First-principles data

- CrFe₂AlB₄ [Pmmm]: PBEsol mean atomic volume 8 Å³/atom
- Cs₃Al₂H₅ [Cmmm]: HSE06 mean atomic volume 27 Å³/atom
- Li₂LaRh [Fm3̄m]: r²SCANh mean atomic volume 18 Å³/atom
- Sc₄(SO₃)(SO₄)₅ [P1]: r2SCAN mean atomic volume 15 Å³/atom
- Co₃Sb₂O₆ [P1̄]: r²SCAN+U mean atomic volume 16 Å³/atom
- Co₂Be [Fd3̄m]: r2SCAN mean atomic volume 10 Å³/atom
- CaMnO₃ [Pm3̄m]: r²SCAN+U mean atomic volume 10 Å³/atom
- TlDyF₄ [P4/mmm]: r2SCAN mean atomic volume 16 Å³/atom
- BaPb₃F₈ [Pm]: PBE0 mean atomic volume 17 Å³/atom
- Li₄SiO₄ [I4₁/amd]: HSE06 mean atomic volume 10 Å³/atom
- BaPtSn [P2₁3]: r2SCAN mean atomic volume 30 Å³/atom
- LiBeAlF₆ [P312]: r2SCAN mean atomic volume 8 Å³/atom
- RaNiI₆ [R3̄m]: r²SCAN+rVV10 mean atomic volume 37 Å³/atom
- GdCu₂Sn₂ [P4/nmm]: r2SCAN mean atomic volume 20 Å³/atom
- GdThAsO₂ [Cmce]: r2SCAN mean atomic volume 19 Å³/atom
- Ba2SrSb2 [Pnma]: r²SCAN+rVV10 mean atomic volume 41 Å³/atom
- LaCoOsB2 [I-4m2]: r2SCAN mean atomic volume 15 Å³/atom
- PdCd₄ [Im3̄m]: r2SCAN mean atomic volume 24 Å³/atom
- KBaMoF₆ [Cmcm]: PBE mean atomic volume 18 Å³/atom
- HfSe₂ [P4₂/mnm]: r2SCAN mean atomic volume 26 Å³/atom
- YCo₂NiZn₂ [P6/mmm]: r2SCAN mean atomic volume 15 Å³/atom
- ScCr₂AsO₈ [Imm2]: r2SCAN mean atomic volume 10 Å³/atom
- NaHS [Imm2]: r2SCAN mean atomic volume 18 Å³/atom
- (PBr₃)(P₄O₉) [R3m]: r²SCAN+D3 mean atomic volume 20 Å³/atom
- Ti₅Sn₂S₁₂ [C2/m]: r²SCAN+rVV10 mean atomic volume 22 Å³/atom
- HfSnO₃ [R3m]: r²SCAN+rVV10 mean atomic volume 14 Å³/atom
- BiAsPoSe₂ [P2₁/c]: r²SCAN+rVV10 mean atomic volume 30 Å³/atom
- ZrCl₂ [Pnma]: PBE mean atomic volume 26 Å³/atom [measured: ZrCl2 (R3m): volume = 21.33 Å³/atom (diffraction)]
- pyrochlore Y₂Ti₂O₇: r2SCAN mean atomic volume 12 Å³/atom [measured: volume = 11.70 Å³/atom (293 K, diffraction)]
- Ba3ReO2N3 [C2/m]: r2SCAN mean atomic volume 18 Å³/atom
- C₅H₂N₃Cl [Pmm2]: r²SCAN+D4 mean atomic volume 27 Å³/atom
- CeNiIrH₂ [P6₃/mmc]: r2SCAN mean atomic volume 13 Å³/atom